{"compound": "tetragonal LuAuAg", "space_group": "I4mm", "method": "DFT (LDA)", "volume [Å³/atom]": 18.8}
{"compound": "tetragonal CuC4N6", "space_group": "P4_2/mnm", "method": "DFT (r2SCAN)", "volume [Å³/atom]": 15.7}
{"compound": "gamma-Cu9In4", "system": "under 7.5 GPa", "method": "PET-OMAD-S (machine-learned potential)", "volume [Å³/atom]": 13.5}
{"compound": "La2NiO4", "space_group": "I4/mmm", "system": "+1.5% uniaxial strain along [001]", "method": "DFT (PBEsol)", "remark": "not the ground state; doubtful", "volume [Å³/atom]": 13.0, "experimental value": "unstrained La2NiO4 (I4/mmm): volume = 13.61 Å³/atom (diffraction)"}
{"compound": "Ti5Ir3Ga2", "space_group": "P3m1", "method": "DFT (PBEsol)", "volume [Å³/atom]": 15.2}
{"compound": "Hf2TlC MAX phase", "system": "uniaxial strain ∥ [0001]: -3%", "method": "PET-OMAD-S (machine-learned potential)", "volume [Å³/atom]": 17.1}
{"compound": "SrGaBi2", "space_group": "P4/mmm", "method": "hybrid DFT (HSE06)", "volume [Å³/atom]": 29.6}
{"compound": "tetragonal YAuAg", "space_group": "I4mm", "method": "MACE-MPA-0 (machine-learned potential)", "volume [Å³/atom]": 21.5}
{"compound": "Ce2CuAuO2S2", "space_group": "P21/m", "method": "DFT (PBEsol)", "volume [Å³/atom]": 16.1}
{"compound": "C23H11F5O2S2", "space_group": "P-1", "system": "at 1 GPa", "method": "DFT (LDA)", "volume [Å³/atom]": 9.3, "experimental value": "C23H11F5O2S2 (P-1) at ambient pressure: volume = 11.21 Å³/atom (293 K, diffraction)"}
{"compound": "orthorhombic CaZn2O3", "space_group": "Immm", "system": "under 15 GPa", "method": "rigid-ion Morse (force field)", "volume [Å³/atom]": 10.2}
{"compound": "Pd2Au8InSn", "space_group": "P-1", "system": "-2.25% biaxial strain in the (001) plane", "method": "DFT (r2SCAN)", "volume [Å³/atom]": 17.6}
{"compound": "Sr2Zn3Al5", "space_group": "P-4m2", "method": "PET-OMAD-S (machine-learned potential)", "volume [Å³/atom]": 20.5}
{"compound": "monoclinic Cu2GeS3", "system": "-3% biaxial strain parallel to (100)", "method": "DFT (r2SCAN)", "volume [Å³/atom]": 17.5}
{"compound": "rhombohedral Pd3In2Sn3", "space_group": "R-3m", "system": "under 10 GPa", "method": "PET-OMAD-S (machine-learned potential)", "volume [Å³/atom]": 18.2}
{"compound": "triclinic C14H16Cl2N2O6", "space_group": "P-1", "system": "under 2 GPa", "method": "r2SCAN+D3(BJ)-ATM", "volume [Å³/atom]": 8.5, "experimental value": "C14H16Cl2N2O6 (P-1) at ambient pressure: volume = 9.91 Å³/atom (180 K, diffraction)"}
{"compound": "tetragonal Ba2Ca2PBiS", "space_group": "I4mm", "method": "DFT (PBEsol)", "volume [Å³/atom]": 32.5}
{"compound": "hexagonal Cu3Rh", "space_group": "P6_3/mmc", "method": "DFT (PBEsol)", "volume [Å³/atom]": 12.0}
{"compound": "Ga3BP4", "space_group": "I-42m", "system": "at 12 GPa", "method": "MACE-MPA-0 (machine-learned potential)", "volume [Å³/atom]": 16.3}
{"compound": "monoclinic C10H12N2", "space_group": "Cc", "system": "under 2 GPa", "method": "r2SCAN+D3(BJ)", "volume [Å³/atom]": 7.8, "experimental value": "C10H12N2 (Cc) at ambient pressure: volume = 8.86 Å³/atom (100 K, diffraction)"}
{"compound": "GaAl4N5", "space_group": "I-4", "system": "+3% uniaxial strain along [110]", "method": "PBEsol+D3(BJ)", "volume [Å³/atom]": 10.7}
{"compound": "TaWCo9Cu", "space_group": "R3m", "method": "EAM (force field)", "volume [Å³/atom]": 12.0}
{"compound": "Ca2Cu2AsSb", "space_group": "Pmma", "method": "DFT (r2SCAN)", "volume [Å³/atom]": 21.7}
{"compound": "rhombohedral KBr3", "space_group": "R-3m", "method": "DFT (PBEsol)", "volume [Å³/atom]": 46.0}